Q: What does DFT (r2SCAN) give for C6 Ga3 Zr4 in #194?
A: The formation energy is -0.46 eV/atom.

Task: estimate the DFT (r2SCAN) result for Li1 Ni2 S2 in #164.
Answer: shear modulus 28 GPa and Young's modulus 74 GPa

Q: What does DFT (r2SCAN) give for Ni7 Ti3 in #12?
A: The bulk modulus is 201 GPa.

Q: What does the study of a defect (r2SCAN+rVV10, along one configuration coordinate) give for a vanadium-for-gallium substitution in Ga2 Te3 in #9?
A: The width of the defect's emission band at half its height, at 300 K is 0.24 eV and the defect's Huang-Rhys factor is 14.1.

Experimentally, CsErZnSe3 (Cmcm) has an optical gap of 2.56 eV (for the face normal to the 10.9 Å axis, at an unstated temperature, by optical absorption, on a single crystal).
Task: estimate the hybrid DFT (HSE06) result for CsErZnSe3 in Cmcm (remark: 4f levels left out).
Answer: calculated band gap 3.11 eV

When AgGaSe2 (I-42d) is measured, the volume is 24.42 Å³/atom (diffraction).
Q: What does r2SCAN+rVV10 give for chalcopyrite AgGaSe2 in I-42d?
A: The volume is 24.5 Å³/atom.

Task: estimate the DFT (r2SCAN) result for the (101) surface plane of As2 Mn1 Ru1 in #11 (slab: large).
Answer: adsorption energy of CO by r2SCAN -0.646 eV

Task: estimate the DFT (PBEsol) result for the (100) surface plane of Ni4 Sn2 Sr1 in #140 (spin-restricted).
Answer: work function 2.90 eV

Q: What does r2SCAN+D4 give for As2 Sb6 Te3 in #166?
A: The magnetic moment is 0.00 μB/atom.

Task: estimate the RPBE result for the (112) surface of TiAl2Si in I4/mmm (remark: on (112), next to Si and Ti).
Answer: barrier to splitting gaseous H2 in RPBE 0.45 eV, barrier to splitting adsorbed H2 in RPBE 0.60 eV and transition-state energy for splitting H2 in RPBE 0.45 eV

Task: estimate the the study of a defect (r2SCAN+rVV10, against HSE06's band edges) result for an arsenic-for-tellurium substitution in ordered Cd0.5Zn0.5Te in #122.
Answer: defect's formation energy in mid-gap, under the growth that favours it 0.20 eV

Task: estimate the DFT (r2SCAN) result for Sr2Ru3O8 in C2/m.
Answer: elongation of the equilibrium shape 1.07, flatness of the equilibrium shape 1.14, share of the equilibrium shape on its main form of face 36 %, mean surface energy of the equilibrium shape 0.949 J/m², formation energy of a 5 nm particle -1.707 eV per atom and sphericity of the equilibrium shape 0.91

Task: estimate the r2SCAN+rVV10 result for ordered Sn0.75Ge0.25 in #115.
Answer: shear modulus 29 GPa and Young's modulus 72 GPa

Task: estimate the DFT (r2SCAN) result for the (10-1) surface plane of Cd1 Cu2 Ge1 S2 Te2 in #5.
Answer: surface energy 0.40 J/m2

Task: estimate the hybrid DFT (HSE06) result for ordered Ga0.875Al0.125Bi in #216.
Answer: calculated band gap 0.00 eV

Q: What does DFT (r2SCAN) give for a neutral O vacancy in Ta2Nb3O12 in Pbcn?
A: The change of the net moment by a vacancy is 1.97 μB.

Task: estimate the r2SCAN+rVV10 result for Hf1 In4 Se8 in #160.
Answer: density 6.12 g/cm³, energy above competing phases 24 meV/atom and cohesive energy 3.84 eV/atom

Q: What does an optimally tuned hybrid (PBE-based, with a spin-orbit correction) give for O9 Sc4 Sr3 in #146?
A: The calculated excess of the least direct gap over the band gap, by the optimally tuned hybrid is 0.04 eV.

Task: estimate the a hybrid's calculation of manganese's light (HSE06 ΔSCF on r2SCAN+U's structure, scaled to measurement) result for ordered Ba0.2Sr0.4Ca0.4F2 in #166.
Answer: energy of Mn²⁺'s emission 2.426 eV

Task: estimate the DFT (r2SCAN) result for a dilute solid solution of vanadium in N4 Zn1 Zr8 in #87.
Answer: heat of solution of V 0.00 eV, heat of solution of V at saturation 0.00 eV and change of volume by one atom of V 0.6 Å³

Q: What does r2SCAN+rVV10 give for S6 Sb1 Ti2 in #12?
A: The exfoliation energy is 19.1 meV/Å².

Q: What does r2SCAN+rVV10 give for In5As3S3 in Pmm2?
A: The binding energy of a hydrogen-like acceptor is 56.2 meV, the orbital radius of a hydrogen-like acceptor is 9.6 Å, the binding energy of a hydrogen-like donor is 9.5 meV, the orbital radius of a hydrogen-like donor is 60.7 Å and the static permittivity that screens a point charge is 12.5.

Q: What does DFT (r2SCAN) give for Ge1 Mn7 in #107?
A: The volume is 14.1 Å³/atom.

Q: What does DFT (r2SCAN) give for the (211) surface plane of Heusler Co2VAl?
A: The surface energy is 3.04 J/m2.

Q: What does DFT (r2SCAN) give for Au1 La12 Ni23 Rh36 in #187?
A: The volume is 16.1 Å³/atom.

Q: What does DFT (r2SCAN) give for TiV8 in I4/mmm?
A: The density is 6.05 g/cm³, the energy above competing phases is 107 meV/atom, the cohesive energy is 4.57 eV/atom and the states at Fermi level is 1.11 per eV per atom.

Q: What does DFT (r2SCAN) give for Hf1 In3 Mg2 in #123?
A: The density is 7.15 g/cm³, the energy above competing phases is 52 meV/atom, the cohesive energy is 2.98 eV/atom and the states at Fermi level is 0.54 per eV per atom.

Task: estimate the a search for hops corrected in HSE06 (with a learned potential, which alone relaxed some or all structures) result for Mo1 O6 V3 in #146 (ion: Cu, by: interstitial, directions: 1).
Answer: migration barrier for interstitial Cu along the easiest path, by HSE06 1.899 eV

Task: estimate the r2SCAN+rVV10 result for Cl1 Sb1 Se2 Sn1 in #12.
Answer: bulk modulus 29 GPa

Task: estimate the DFT (r2SCAN) result for the (100) surface plane of Pd4 S1 in #114.
Answer: adsorption energy of S by r2SCAN -2.189 eV

Task: estimate the DFT (r2SCAN) result for Ba8 F40 Ga1 Rh7 in #2.
Answer: shear modulus 29 GPa and Young's modulus 74 GPa

In experiments on Mg1 O3 Sn1 (phase not stated), the optical gap is 3.38 eV (film, direct allowed, spray-deposited from 1:1 Mg:Sn solution, annealed at 500 C, Tauc plot).
Task: estimate the hybrid DFT (HSE06) result for Mg1 O3 Sn1 in #63.
Answer: calculated band gap 3.82 eV